Computed values

With HSE, we obtain for Cs2Al2As2S [C2/m] (at 8 GPa) a volume of 24.7 Å³/atom. Calculations on YOF [P4/nmm] with GGA-PBEsol yield a volume of 11.4 Å³/atom. When YOF (R-3m) is measured, the volume is 13.10 Å³/atom (diffraction). Calculations on NiAgCu2 [I-4m2, tetragonal] with WC yield a volume of 12.5 Å³/atom. Calculations on BaMn2PbGe [Cmcm, orthorhombic] with GGA-PBEsol (remark: not the ground state) yield a volume of 23.5 Å³/atom. Calculations on SrThBr6 [R-3, rhombohedral] with r²SCAN0 yield a volume of 37.8 Å³/atom. Calculations on Ni2CuAl3 [P-3m1, trigonal] with HSE yield a volume of 12.2 Å³/atom. Calculations on TiRuO3 [R-3, rhombohedral] with r²SCAN yield a volume of 10.4 Å³/atom. Calculations on ordered CdS0.5Se0.5 [P-4m2, tetragonal] with HSE yield a volume of 27.2 Å³/atom. Calculations on Ti3MoCuNi [I4/mmm] with GGA-PBEsol yield a volume of 14.2 Å³/atom. With r²SCAN, we obtain for tetragonal SrC2 ((110) biaxial strain, ε = -2.4%) a volume of 18.4 Å³/atom. Experiment gives unstrained SrC2 (I4/mmm) a volume of 19.09 Å³/atom (diffraction). With r²SCAN, we obtain for RuSn2 [I4/mcm, tetragonal] ((110) biaxial strain, ε = +1%) a volume of 19.8 Å³/atom. In the lab, unstrained RuSn2 (I4/mcm) shows a volume of 19.37 Å³/atom (diffraction). With r²SCAN, we obtain for RbTaSCl4 [C2, monoclinic] a volume of 29.1 Å³/atom. With HSE, we obtain for Hg3SbI3 [Pm, monoclinic] a volume of 42.1 Å³/atom. Calculations on perovskite Ti3AlC with optB88-vdW yield a volume of 14.7 Å³/atom. With MS1, we obtain for Si3As4 [Fd-3m, cubic] a volume of 19.7 Å³/atom. With PET-MAD-S 1.6 (machine-learned potential), we obtain for CsZnTlF4 [I4mm, tetragonal] a volume of 18.2 Å³/atom. Calculations on Cu3TaSe3Te [R3m, rhombohedral] with GGA-PBEsol yield a volume of 22.7 Å³/atom. Calculations on KNaCdSnS4 [I-4, tetragonal] with HSE yield a volume of 27.4 Å³/atom. Calculations on BaO4Br2 [Ccce] with BLYP+D3(BJ) yield a volume of 19.1 Å³/atom. Calculations on ordered Ge0.5Si0.5O2 [I-4, tetragonal] with LDA+U yield a volume of 13.8 Å³/atom. With r²SCAN0, we obtain for Ag2HgGeS3Te [Cm] (+1.5% biaxial strain in the (001) plane) a volume of 25.1 Å³/atom. Calculations on Rb2CaMgAs2 [P-4m2, tetragonal] with PET-OMat-S (machine-learned potential) yield a volume of 32.5 Å³/atom. Calculations on LiInTe2 [P-3m1, trigonal] (at 6 GPa) with HSE yield a volume of 23.7 Å³/atom. With GGA-PBEsol, we obtain for ordered In0.75Al0.25P0.5Sb0.5 [Cm, monoclinic] a volume of 28.2 Å³/atom.